Within r2SCAN meta-GGA, Sr$_{3}$GeO$_{5}$ (P$\bar{4}$3m) is found to have a V/N of 16.7 Å³/atom.
Fe3Pt2Ni (C2/m) (at 9 GPa) was studied in EAM (force field), where its V/N equals 11.5 Å³/atom.
Within rev-vdW-DF2, Ge$_{2}$SSe (Pmn2$_{1}$) (biaxially strained by +1.6% in the (010) plane) is found to have a V/N of 22.7 Å³/atom.
Within r2SCAN meta-GGA, AgCuS$_{3}$ (C2) is found to have a V/N of 19.2 Å³/atom.
Within PET-OMat-S (machine-learned potential), HfZrO4 (P-4m2) (+2.4% biaxial strain in the (001) plane) is found to have a V/N of 11.8 Å³/atom.
C$_{30}$H$_{32}$N$_{2}$O$_{2}$ (P$\bar{1}$) (under an applied pressure of 4 GPa) was studied in HSE06+D3(BJ) (remark: doubtful: the cell isn't fully relaxed), where its V/N equals 7.2 Å³/atom. In the lab, C30H32N2O2 (P-1) at ambient pressure shows a volume of 9.14 Å³/atom (293 K, diffraction).
Within DFT (PBEsol), Fe$_{4}$Ni$_{3}$ (I4/mmm) is found to have a V/N of 11.0 Å³/atom.
Cu$_{4}$PtNb (F$\bar{4}$3m) (biaxially strained by +1.2% in the (001) plane) was studied in SG4, where its V/N equals 12.9 Å³/atom.
Mg2HfZrN4 (P2/m) (-2% biaxial strain in the (001) plane) was studied in DFT (PBEsol), where its V/N equals 10.8 Å³/atom.
Within PET-MAD-S 1.6 (machine-learned potential), BiTe (F$\bar{4}$3m) is found to have a V/N of 47.5 Å³/atom. Experimentally, BiTe (P-3m1) has a volume of 33.89 Å³/atom (diffraction).
ZrSiC$_{2}$ (P$\bar{4}$m2) was studied in PET-MAD-S 1.6 (machine-learned potential), where its V/N equals 13.2 Å³/atom.
ZrTi$_{5}$ (Amm2) was studied in PET-OMat-S (machine-learned potential), where its V/N equals 18.4 Å³/atom.
Within WC, GaBPAs (R3m) is found to have a V/N of 17.1 Å³/atom.
Within PET-OMAD-S (machine-learned potential), TeS (P1) is found to have a V/N of 25.9 Å³/atom.
TlSe-type GaInSe$_{2}$ (biaxially strained by +1.2% in the (001) plane) was studied in optPBE-vdW, where its V/N equals 27.7 Å³/atom.
CoOsZr$_{2}$ (R$\bar{3}$m) was studied in PET-OMat-S (machine-learned potential) (remark: not the ground state), where its V/N equals 17.1 Å³/atom.
Within DFT (PBEsol), Hg$_{2}$CdS$_{2}$Se (Cmc2$_{1}$) (under an applied pressure of 4.5 GPa) is found to have a V/N of 24.7 Å³/atom.
Within PET-OMAD-S (machine-learned potential), h-RuZrP (P$\bar{6}$2m) (biaxially strained by -0.5% in the (11$\bar{2}$0) plane) is found to have a V/N of 14.8 Å³/atom.
Within MACE-MPA-0 (machine-learned potential), CuNiLa$_{2}$Si$_{4}$ (Amm2) (biaxially strained by +1.2% in the (001) plane) is found to have a V/N of 18.8 Å³/atom.
TaS$_{2}$ (R$\bar{3}$m) (-1% uniaxial deformation along [11$\bar{2}$0]) was studied in DFT-LDA, where its V/N equals 18.4 Å³/atom. In experiments on unstrained TaS2 (Fmm2), the volume is 35.06 Å³/atom (diffraction).
Within EAM (force field), Au3Al (I4/mmm) is found to have a V/N of 16.9 Å³/atom.
Within PET-MAD-S 1.6 (machine-learned potential), AlAuZr (Pnma) is found to have a V/N of 18.3 Å³/atom.
Ni$_{3}$FeV$_{2}$ (P4/mmm) was studied in HSE06 hybrid DFT, where its V/N equals 11.6 Å³/atom.
Within PET-OMAD-S (machine-learned potential), PbZn$_{2}$Ba$_{2}$ (C2/c) is found to have a V/N of 30.2 Å³/atom.